Formula; Symmetry; Case; Theory; Remark; Result; lab value
InPS4; I-4, #82; V_In^{×}, 30-atom cell, from the pure elements; PBEsol; -; formation energy 3.88 eV; -
(100)-oriented TiNiSi2 surface; Pmn21, #31; 3.8 Å film; r²SCAN; doubtful: it includes the strain energy of another functional's geometry; surface energy 1.58 J/m²; -
2H-WSSe; P63mc; sheet, 1 layer; GLLB-SC; -; theoretical smallest direct gap 2.448 eV; WSSe (alloy, P63/mmc): optical gap = 1.77 eV (1 layer, micro-photoluminescence peak)
(11-20)-oriented In2NP surface; P3m1, #156; 5.8 Å film; HSE06; -; theoretical band gap 1.28 eV; -
Yb; Fm-3m, #225; V_Yb^{×}, 27-atom cell; PBEsol; -; "mean outward shift of the defect site's first shell of neighbours -0.017 Å; largest shift of a host atom 0.017 Å"; -
ZrSnSi2SO7; Cm, #8; -; MACE-MPA-0 (machine-learned potential); -; volume 13.1 Å³ per atom; -
(10-10)-oriented MgGeN2 surface; R-3m, #166; 4.3 Å film; PBE+D3; doubtful: it includes the strain energy of another functional's geometry; surface energy 2.56 J/m²; -
NbMoS2Se2; P3m1, #156; S_Mo^{×}, 24-atom cell, from the pure elements; PBE+D3(BJ); -; formation energy 5.40 eV; -
ordered Na0.5Li0.5Ta0.5Nb0.5O3; R3, #146; Pb_Li, 1 in 4; PBE; doubtful; substitution energy 3.27 eV; -
ordered Si0.5Ge0.5O2; Pnc2, #30; V_Si^{×}, 24-atom cell; LDA; -; "net spin moment of the cell 4 μB; largest spin moment on one atom 0.365 μB"; -
ZrSSe; P3m1, #156; nanosheet, 3 layers; HSE06@PBE; doubtful: differences from other cells or methods may come from unequal k-meshes, smearings or other settings; ionization energy 6.24 eV; -
WMoTe4; Pmn21; -; SevenNet-0 (machine-learned potential); doubtful: it includes the strain energy of another functional's geometry; formation energy -0.24 eV per atom; -